Simulation summary

Q: What does r2SCAN meta-GGA give for Mg(Ag) in Ag2GeSTe2 [Cm, No. 8] (site fraction 1/12)?
A: The lattice constant a is 7.361 Å, the lattice constant b is 13.11 Å, the lattice constant c is 6.997 Å, the mean distance from the doped site to its 4 nearest neighbours is 2.729 Å and the change in volume per atom is 0.601 %.

Q: What does r2SCAN+D3(BJ) give for NbWTe4 [Cm]?
A: The lattice constant a is 13.92 Å, the lattice constant b is 3.622 Å, the lattice constant c is 6.255 Å, the density is 8.387 g/cm³, the mean distance to the nearest neighbour is 2.733 Å and the β of the conventional cell is 98.76 °.

Task: estimate the r2SCAN meta-GGA result for Lu(Sc) (next to 3 La and 9 Sc) in La2Sc3 [R-3m, No. 166] (site fraction 1/21).
Answer: lattice constant a 3.484 Å, lattice constant c 41.47 Å, mean distance from the doped site to its 12 nearest neighbours 3.445 Å and change in volume per atom 0.470 %

Task: estimate the r2SCAN meta-GGA result for V3W3Cr2 [Immm, No. 71].
Answer: lattice constant a 4.236 Å, lattice constant b 4.295 Å, lattice constant c 12.11 Å, density 12.18 g/cm³, mean distance to the nearest neighbour 2.585 Å and shortest distance between two atoms 2.560 Å

Task: estimate the r2SCAN meta-GGA result for Al(Ge) in a sheet of GeGaSbSe (site fraction 1/9).
Answer: lattice constant a 3.934 Å, height between the outermost atoms 4.930 Å, mean distance from the doped site to its 4 nearest neighbours 2.610 Å and change in area per atom -1.341 %

Q: What does r2SCAN meta-GGA give for Sb(Zn) (site 1 of 4) in Cd2Zn4SeTe5 [P1, No. 1] (site fraction 1/8)?
A: The lattice constant a is 4.388 Å, the lattice constant b is 7.625 Å, the lattice constant c is 11.85 Å and the change in volume per atom is 2.425 %.

Task: estimate the r2SCAN+D3(BJ) result for I(S) (site 3 of 3) in HfS3 [P21/m, No. 11] (site fraction 1/24).
Answer: lattice constant a 5.134 Å, lattice constant b 3.605 Å, lattice constant c 9.002 Å, mean distance from the doped site to its 4 nearest neighbours 2.893 Å and change in volume per atom 1.290 %

Q: What does r2SCAN meta-GGA give for Na2SrO2 [P-3m1, No. 164]?
A: The lattice constant a is 3.752 Å and the lattice constant c is 6.166 Å.

Q: What does HSE06 hybrid DFT give for AgZn2GaO4 [I-42m, No. 121]?
A: The lattice constant a is 4.836 Å, the lattice constant c is 8.698 Å, the density is 6.078 g/cm³, the mean distance to the nearest neighbour is 1.945 Å and the shortest distance between two atoms is 1.850 Å.

Task: estimate the r2SCAN meta-GGA result for ordered HfTa2.75Nb0.25C3 [R3m, No. 160].
Answer: lattice constant a 6.322 Å and lattice constant c 30.79 Å

Task: estimate the r2SCAN meta-GGA result for Pb(In) in ordered In0.25Ga0.75P0.75Sb0.25 [Pm, No. 6] (site fraction 1/4).
Answer: lattice constant a 7.077 Å, lattice constant b 4.080 Å, lattice constant c 7.072 Å, mean distance from the doped site to its 4 nearest neighbours 2.677 Å and change in volume per atom 1.558 %

Task: estimate the HSE06 hybrid DFT result for thortveitite (Sc2Si2O7) [C2/m, No. 12].
Answer: lattice constant a 6.494 Å, lattice constant b 8.513 Å and lattice constant c 4.688 Å
Experiment gives Sc2Si2O7 (C2/m) a = 6.503, b = 8.498, c = 4.682 Å (structure refinement, on the paper's own axes).

Q: What does GGA-PBEsol give for a (001) slab of MgY2Se3 (approximately 9 Å thick, indexed in the unit cell of the ordered structure)?
A: The lattice constant a is 3.952 Å, the mean distance to the nearest neighbour is 2.766 Å and the height between the outermost atoms is 6.020 Å.

Q: What does r2SCAN meta-GGA give for Hg(Ga) in Ir7Ga [Fm-3m, No. 225] (site fraction 1/4)?
A: The lattice constant a is 7.711 Å, the mean distance from the doped site to its 12 nearest neighbours is 2.788 Å and the change in volume per atom is 1.108 %.

Task: estimate the r2SCAN meta-GGA result for Ba(Sr) in SrLu2O4 [Fddd, No. 70] (site fraction 1/4).
Answer: lattice constant a 9.658 Å, lattice constant b 9.658 Å, lattice constant c 9.696 Å, mean distance from the doped site to its 4 nearest neighbours 2.465 Å and change in volume per atom 1.256 %

Q: What does r2SCAN meta-GGA give for Ni(Cu) (site 3 of 3) in Ti3Cu4Al [Pmm2, No. 25] (site fraction 1/16)?
A: The lattice constant a is 3.027 Å, the lattice constant b is 6.186 Å, the lattice constant c is 5.887 Å, the mean distance from the doped site to its 14 nearest neighbours is 2.760 Å and the change in volume per atom is -0.283 %.

Task: estimate the r2SCAN meta-GGA result for Sr2CoPdN [P4/mmm, No. 123].
Answer: lattice constant a 5.377 Å and lattice constant c 3.487 Å

Q: What does r2SCAN meta-GGA give for Hf6GaSb2 [P-62m, No. 189]?
A: The lattice constant a is 7.516 Å, the lattice constant c is 3.879 Å, the density is 12.11 g/cm³, the mean distance to the nearest neighbour is 2.832 Å and the mean distance from Hf to its 11 nearest neighbours is 3.115 Å.

Task: estimate the HSE06+D3 result for ZrGeSeTe3 [Cmc21, No. 36].
Answer: lattice constant a 3.927 Å, lattice constant b 17.18 Å, lattice constant c 10.41 Å, density 5.917 g/cm³, mean distance to the nearest neighbour 2.631 Å and mean spacing of the layers 8.589 Å

Task: estimate the r2SCAN meta-GGA result for As(P) in InB4N4P [R3m, No. 160] (doped with 25% arsenic).
Answer: lattice constant a 2.886 Å, lattice constant c 36.91 Å, mean distance from the doped site to its 4 nearest neighbours 1.949 Å and change in volume per atom 1.034 %

Task: estimate the r2SCAN meta-GGA result for Sc3Ir3BGe2 [P31m].
Answer: lattice constant a 6.652 Å and lattice constant c 3.566 Å

Q: What does r2SCAN+D3(BJ) give for Cl(S) (site 2 of 4) in NbW3S4Te4 [Pm, No. 6] (site fraction 1/8)?
A: The lattice constant a is 5.846 Å, the lattice constant b is 3.385 Å, the lattice constant c is 13.55 Å, the mean distance from the doped site to its 3 nearest neighbours is 2.542 Å and the change in volume per atom is 0.327 %.

Q: What does r2SCAN meta-GGA give for Zr substituting for Ta (site 3 of 4) in TaW [P-1] (1 in 16)?
A: The lattice constant a is 5.368 Å, the lattice constant b is 5.610 Å, the lattice constant c is 9.534 Å, the mean distance from the doped site to its 14 nearest neighbours is 3.020 Å and the change in volume per atom is 0.614 %.

Q: What does r2SCAN meta-GGA give for Al(As) in Ta4C2SbAs [P-6m2, No. 187] (site fraction 1/4)?
A: The lattice constant a is 3.333 Å, the lattice constant c is 12.46 Å, the mean distance from the doped site to its 6 nearest neighbours is 2.702 Å and the change in volume per atom is 0.000 %.

Task: estimate the HSE06 hybrid DFT result for S(O) in delafossite CuGaO2 (doped with 3.12% sulfur).
Answer: lattice constant a 3.000 Å, lattice constant c 17.27 Å, mean distance from the doped site to its 4 nearest neighbours 2.204 Å and change in volume per atom 2.093 %

Q: What does r2SCAN meta-GGA give for Y5Ir2 [P-1, No. 2]?
A: The lattice constant a is 6.545 Å, the lattice constant b is 7.209 Å and the lattice constant c is 8.540 Å.

Task: estimate the GGA-PBEsol result for a (110) slab of ordered CaSnAs0.5P0.5 (~12 Å thick).
Answer: lattice constant a 5.903 Å, lattice constant b 8.823 Å, mean distance to the nearest neighbour 2.624 Å and height between the outermost atoms 9.147 Å

Task: estimate the r2SCAN meta-GGA result for Pt(Ti) in tetragonal PbTiO3 [P4mm, No. 99] (site fraction 1/6).
Answer: lattice constant a 3.904 Å, lattice constant c 4.175 Å, mean distance from the doped site to its 5 nearest neighbours 1.997 Å and change in volume per atom -3.920 %

Task: estimate the GGA-PBEsol result for CrPd9Ag2 [P4/mmm, No. 123] (remark: not the ground state).
Answer: lattice constant a 3.885 Å and lattice constant c 11.70 Å

Task: estimate the r2SCAN meta-GGA result for B(C) (next to 3 Mo and 3 Zr) in Zr2Mo2C3 [P-1, No. 2] (site fraction 1/15).
Answer: lattice constant a 3.217 Å, lattice constant b 5.478 Å, lattice constant c 5.733 Å, mean distance from the doped site to its 6 nearest neighbours 2.262 Å and change in volume per atom 0.467 %

Q: What does r2SCAN meta-GGA give for Pb(Sn) in Nb6FeSn [Pm-3, No. 200] (site fraction 1/4) (remark: doubtful: the cells may be in different spin or electronic states, so their differences needn't come from the stated change)?
A: The lattice constant a is 5.216 Å, the mean distance from the doped site to its 12 nearest neighbours is 2.966 Å and the change in volume per atom is 2.004 %.

Q: What does r2SCAN meta-GGA give for Cl substituting for N (next to 5 Ti and 1 V) in Ti5VC3N3 [Pm] (1 in 6)?
A: The lattice constant a is 4.333 Å, the lattice constant b is 4.320 Å, the lattice constant c is 6.840 Å, the mean distance from the doped site to its 6 nearest neighbours is 2.387 Å and the change in volume per atom is 5.219 %.